Calculated properties

rutile TiO2 with 1 Sc for Ti and 1 Ta for Ti in 16 formula units, lowest arrangement found, stress-free, space group Fmm2, the ideal rutile cell's axes a ≤ b; LDA (remark: not checked against measurements); lattice parameter a: 4.572 Å; lattice parameter b: 4.572 Å; lattice constant c: 2.944 Å; volume per formula unit: 30.77 Å³
rock salt GaN with Mg on 25% of the cation sites and Ti on 25% of the cation sites, stress-free, one quasi-random Ga24Mg12Ti12N48 cell; LDA (remark: not checked against measurements); lattice parameter a: 4.211 Å
wurtzite Al0.67Sc0.33N with Mg on 8.33% of the cation sites and O on 8.33% of the anion sites, stress-free, one quasi-random Al28Sc16Mg4N44O4 cell; LDA (remark: not checked against measurements); lattice parameter a: 3.279 Å; c: 4.850 Å
zb-AlN:Mg,Zr with Mg on 4.17% and Zr on 4.17% of cation sites, stress-free, one quasi-random Al44Mg2Zr2N48 cell; r²SCAN+rVV10 (remark: not checked against measurements); lattice parameter a: 4.405 Å
Ca-Zr co-doped wurtzite AlN with 16.7% Ca and 16.7% Zr on the cation sites, stress-free, one quasi-random Al32Ca8Zr8N48 cell; HSE (remark: not checked against measurements); lattice parameter a: 3.307 Å; c: 5.146 Å
SrAl2Si2 in #164; r²SCAN; lattice parameter a: 4.190 Å; lattice constant c: 7.444 Å; vs measured: a = 4.183, c = 7.41 Å (single crystal, 90 K, single-crystal diffraction)
Ti2AlN in P63/mmc; r²SCAN; lattice parameter a: 2.980 Å; lattice constant c: 13.623 Å; vs measured: a = 2.989, c = 13.615 Å (powder, XRD)
polar Pca2₁ Hf0.5Zr0.5O2 with cation-site fractions of 3.12% Al and 3.12% Ta, stress-free, one quasi-random Hf15Zr15AlTaO64 cell; LDA (remark: not checked against measurements); lattice parameter a: 5.193 Å; lattice constant b: 4.979 Å; c: 5.002 Å
polar orthorhombic (Pca21) Hf0.5Zr0.5O2 with Ti on 6.25% of the cation sites, (001) film at +2% biaxial strain, one quasi-random Hf15Zr15Ti2O64 cell; GGA-PBEsol (remark: not checked against measurements); lattice parameter a: 5.338 Å; lattice constant b: 5.114 Å; c: 4.992 Å
polar orthorhombic Hf0.5Zr0.5O2 (space group 29) with a cation-site Ge fraction of 6.25%, (111) film at +2% biaxial strain, one quasi-random Hf15Zr15Ge2O64 cell; LDA (remark: not checked against measurements); lattice parameter a: 5.265 Å; lattice constant b: 5.009 Å; c: 5.025 Å
cubic zinc-blende AlN with 16.7% of the cations substituted by Yb, stress-free, one quasi-random Al40Yb8N48 cell; GGA-PBEsol (remark: not checked against measurements); lattice parameter a: 4.500 Å
wurtzite AlN with Zn on 16.7% of the cation sites and Hf on 16.7% of the cation sites, (0001) film at -1% biaxial strain, one quasi-random Al32Zn8Hf8N48 cell; LDA (remark: not checked against measurements); lattice parameter a: 3.161 Å; c: 5.058 Å
AlN (wurtzite), Lu content 25% of cation sites, stress-free, one quasi-random Al36Lu12N48 cell; r²SCAN+rVV10 (remark: not checked against measurements); lattice parameter a: 3.259 Å; c: 5.076 Å
random hcp Ru0.833W0.167 alloy; r²SCAN; lattice parameter a: 2.727 Å; lattice constant c: 4.316 Å; mean Ru-Ru bond distance: 2.697 Å; average Ru-W bond length, d_avg: 2.697 Å; mean W-W bond distance: 2.797 Å
perovskite CaTiO3 with 1 Sc and 1 Ta both substituting for Ti per 8 formula units, lowest arrangement found, stress-free, space group P1, pseudocubic axes a ≤ b ≤ c; LDA (remark: not checked against measurements); lattice parameter a: 3.786 Å; lattice parameter b: 3.803 Å; lattice constant c: 3.805 Å; volume per formula unit: 54.78 Å³; avg. ∠M–X–M (X = anion linking MX₆ octahedra): 151.4 degrees; maximum deviation from 90° of the angles between lattice vectors: 1.5 degrees
wurtzite GaN with Er on 25% of the cation sites, stress-free, one quasi-random Ga36Er12N48 cell; HSE (remark: not checked against measurements); lattice parameter a: 3.341 Å; c: 5.273 Å
B-doped layered hexagonal Al0.67Sc0.33N (2.08% of cation sites, layers held flat), stress-free, one quasi-random Al31Sc16BN48 cell; r²SCAN+rVV10 (remark: not checked against measurements); lattice parameter a: 3.406 Å; c: 4.320 Å
a (001) superlattice of rutile TiO2 and GeO2, 7 and 1 cation planes in turn, stress-free, space group C2/m, the ideal rutile cell's axes a ≤ b; GGA-PBEsol (remark: not checked against measurements); lattice parameter a: 4.575 Å; lattice parameter b: 4.575 Å; lattice constant c: 2.936 Å; volume per formula unit: 30.73 Å³; maximum deviation from 90° of the angles between lattice vectors: 0.2 degrees
polar orthorhombic (Pca21) ZrO2 with Ba on 3.12% of the cation sites and compensating vacancies on 1.56% of the O sites, stress-free, one quasi-random Zr31BaO63 cell; LDA (remark: not checked against measurements); lattice parameter a: 5.232 Å; lattice constant b: 5.017 Å; c: 5.057 Å
Zr-doped rutile TiO2 (1 Zr replacing Ti in 16 formula units), stress-free, space group Fmmm, the ideal rutile cell's axes a ≤ b; r²SCAN+rVV10 (remark: not checked against measurements; its symmetry isn't settled); lattice parameter a: 4.600 Å; lattice parameter b: 4.600 Å; lattice constant c: 2.972 Å; volume per formula unit: 31.44 Å³; maximum deviation from 90° of the angles between lattice vectors: 0.1 degrees
Sc-doped layered hexagonal AlN (33.3% of cation sites, layers held flat), clamped to the wurtzite phase's (0001) plane at +2% biaxial strain, one quasi-random Al32Sc16N48 cell; r²SCAN+rVV10 (remark: not checked against measurements); lattice parameter a: 3.327 Å; c: 4.396 Å
rutile-type TiO2–SnO2 superlattice with (001) interfaces, 3 and 3 cation planes in turn, stress-free, space group Amm2, the ideal rutile cell's axes a ≤ b; GGA-PBEsol (remark: not checked against measurements); lattice parameter a: 4.681 Å; lattice parameter b: 4.681 Å; lattice constant c: 3.092 Å; volume per formula unit: 33.87 Å³; maximum deviation from 90° of the angles between lattice vectors: 0.3 degrees
Y–Ti co-doped polar o-phase ZrO2 (Pca2_1) with Y on 12.5% and Ti on 6.25% of cation sites, compensated by vacancies on 3.12% of O sites, stress-free, one quasi-random Zr26Y4Ti2O62 cell; r²SCAN (remark: not checked against measurements; the polar phase is strongly distorted); lattice parameter a: 5.244 Å; lattice constant b: 5.117 Å; c: 5.125 Å
Lu-doped layered hexagonal GaN (25% of cation sites, layers held flat), stress-free, one quasi-random Ga36Lu12N48 cell; LDA (remark: not checked against measurements); lattice parameter a: 3.430 Å; c: 4.625 Å